Computed values

BaCuSF [P4/nmm] | r²SCAN-L | atomic volume: 19 Å³/atom
Rb2AgVS4 [Fddd] | PBE | atomic volume: 30 Å³/atom; vs expt.: volume 28.16 Å³/atom (diffraction)
cubic LaIr2 [Fd-3m] | vdW-DF2 | atomic volume: 21 Å³/atom; vs expt.: volume 18.92 Å³/atom (diffraction)
fluorite calcium fluoride | revPBE | atomic volume: 15 Å³/atom; vs expt.: volume 13.58 Å³/atom (diffraction)